First-principles data

## AlYSe3 (R3m)
r2SCAN+rVV10 results
modulus of elasticity in shear: 22 GPa
modulus of elasticity: 56 GPa

## Mg2CdTe3 (Cc), (33-1) surface
DFT-r2SCAN results
γ_surf: 0.35 J/m^2

## Bi2MgSr (I4/mmm)
DFT-r2SCAN results
average volume per atom: 32.2 Å3/atom

## InTl2 (Cmmm)
DFT-r2SCAN results
modulus of elasticity in shear: 6 GPa
modulus of elasticity: 18 GPa

## GaCuSeS (I212121)
DD-r2SCANH with spin-orbit coupling results
calculated band gap: 1.79 eV
measured: GaCuSeS (I-42d): band gap = 2.08 eV (experimental value quoted from Samanta)

## SnCdGeAsP (P1)
HSEsol results
calculated minimum vertical gap between the valence and conduction bands: 0.64 eV
mass density: 5.38 g cm⁻³

## (302)-oriented low-temperature Sn2Ni3 surface, no spin
DFT-r2SCAN results
γ_surf: 1.41 J/m^2

## La2RhCu (P21/m)
DFT-r2SCAN results
modulus of elasticity in shear: 12 GPa
modulus of elasticity: 33 GPa

## Sn2Sb2Se5 (Pnma)
DFT-r2SCAN results
mass density: 5.61 g cm⁻³
formation energy with respect to competing phases: 20 meV atom⁻¹
energy of cohesion: 3.04 eV per atom

## Ag2Sr3 (R-3)
r2SCAN+rVV10 results
E_f: -0.21 eV per atom

## Ta3Pd2 (R-3m), (10-11) surface
r2SCAN+rVV10 results
vacuum work function: 4.50 eV

## trigonal Se (P3121)
DFT-r2SCAN results
electronic dielectric permittivity ε_el (r2SCAN meta-GGA): 10.53
measured: electronic permittivity = 6.6 (in the basal plane, crystalline, infrared)

## Nb3Cl7 (Cmce)
DFT-HSE06 results
calculated band gap: 1.41 eV

## SbSiTe3 (R-3)
Boltzmann equation in r2SCAN+rVV10 results
ratio of coherence conductivity κ_c to total lattice thermal conductivity κ_L at room temperature (BTE with the r2SCAN functional): 5.26 %
highest-to-lowest directional ratio of lattice thermal conductivity κ_l at room temperature obtained by solving the BTE with r2SCAN force constants: 3.55
smallest principal value of the lattice thermal conductivity tensor at room temperature from the Boltzmann transport equation with r²SCAN: 0.74 W m-1 K-1
mean fractional phonon linewidth at room temperature from r²SCAN Boltzmann transport calculations: 1.62 %
r2SCAN BTE lattice thermal conductivity at room temperature, averaged over x, y and z: 2.00 W m-1 K-1
measured: thermal conductivity = 1 W/(m K) (polycrystal, 310 K, less the electrons' part)

## (001)-oriented PdCa3Si3 surface (C2/m)
DFT-r2SCAN results
γ_surf: 0.78 J/m^2

## (0001)-oriented AlTaMg2B8 surface (P6/mmm)
DFT-r2SCAN results
γ_surf: 1.79 J/m^2